Computed values

| Formula | Symmetry | System | Functional | Result | experiment |
|---|---|---|---|---|---|
| La3ThSi8 | P6/mmm | - | r2SCAN | volume 21.4 Å^3/atom | - |
| In2AlO2 | P-3m1 | - | r2SCAN | hyperbolic window width ΔE 2.07 eV; chroma C* 1; CIE L* 86; color coordinate a* -1; b* value 0.0; lowest plasma energy ħω_p over all polarisations 2.53 eV | - |
| Mn2TiO6 | P-31m | - | r2SCAN | volume 11.4 Å^3/atom | - |
| Ag4ZnAl3 | P-6m2 | - | r2SCAN | magnetic moment per atom 0.00 μB per atom | - |
| LiY2O3 | Immm | - | r2SCAN | calculated density 5.43 g/cc; ΔE vs. competing phases 103 meV atom⁻¹; energy of cohesion 6.18 eV/atom; DOS at the Fermi level 0.18 per eV per atom | - |
| β-LiAsSe2 | - | - | r2SCAN+rVV10 | volume 21.9 Å^3/atom | volume = 21.74 Å³/atom (100 K, diffraction) |
| NaSr4Sc2B8O18ICl2 | P42nm | - | r2SCAN | enthalpy of formation -2.88 eV/atom | - |
| Cs3AsTe3 | P21/c | - | r2SCAN+rVV10 | lattice contribution to the thermal conductivity along a at 300 K (Boltzmann transport, r2SCAN functional) 0.24 W/mK; κ_lat,b (300 K, BTE, r2SCAN) 0.22 W/mK; c-axis lattice thermal conductivity at 300 K from the Boltzmann transport equation with r2SCAN 0.26 W/mK; phonon MFP at 50% of cumulative κL at 300 K from the Boltzmann transport equation with r2SCAN 5.2 nm; κL (avg., isotopically pure, 300 K, r2SCAN-BTE) 0.24 W/mK; fractional four-phonon contribution to the inverse lifetime of heat-carrying phonons at 300 K from Boltzmann transport theory at the r2SCAN level 12.3 % | - |
| NiPdO2 | I4122 | - | r2SCAN+U | largest site-resolved magnetic moment 1.61 μB; μ0M 0.00 T; FM stabilisation energy against the most favourable competing order -27 meV per magnetic atom | - |
| Sb4TeSe5 | P21/m | - | r2SCAN+rVV10 | shear modulus μ 12 GPa; Young's modulus 31 GPa | - |
| Sr4Ga7Al3Ge13 | P-43n | - | r2SCAN | wavenumber of the softest optical phonon 46 1/cm; maximum phonon frequency ω_max at the Gamma point (no NAC) 338 1/cm; in-phase vibration frequency of Sr and its periodic replicas 67 1/cm | - |
| WPd2 | Immm | - | r2SCAN | incompressibility 262 GPa | - |
| IrGa2 | Fm-3m | - | r2SCAN+rVV10 | a-axis plasma frequency 7.74 eV; unscreened plasma frequency along b 7.74 eV; intraband plasma frequency for c-axis polarisation 7.74 eV; highest Drude plasma frequency along any direction 7.74 eV | - |
| GeNbTe | P4/nmm | - | r2SCAN+rVV10 | incompressibility 56 GPa | - |
| Sr3Ga4Al3Ge16 | P-43n | - | r2SCAN | volume 23.6 Å^3/atom | - |
| K5MnZrNbO5F6 | P-421m | - | r2SCAN+U+rVV10 | magnetic moment per atom 0.00 μB per atom | - |
| LaY3Rh3PtSbTe3 | P63mc | - | r2SCAN+rVV10 | calculated density 8.38 g/cc; ΔE vs. competing phases 52 meV atom⁻¹; energy of cohesion 5.51 eV/atom; DOS at the Fermi level 0.13 per eV per atom | - |
| ScNiC2 (100) surface | Amm2 | without spin polarization | PBEsol | WF 2.76 eV | - |
| alpha-strontium carbodiimide | Pnma | - | r2SCAN | volume 16.7 Å^3/atom | SrCN2 (R-3m): volume = 17.12 Å³/atom (293 K, diffraction) |
| Li2Zr2Rh2TlSb | I-42d | - | r2SCAN+rVV10 | magnetic moment per atom 0.00 μB per atom | - |
| Zr3TaC4 (201) surface | Cmmm | - | r2SCAN | surface formation energy 1.62 J/m2 | - |
| TiBeGe | P63/mmc | - | r2SCAN | enthalpy of formation -0.46 eV/atom | - |
| YPd5Zn2 | I4/mmm | - | r2SCAN | computed bandgap energy 0.00 eV | - |
| Sc2Cu2Si3 | Cmcm | - | r2SCAN | shear modulus μ 85 GPa; Young's modulus 207 GPa | - |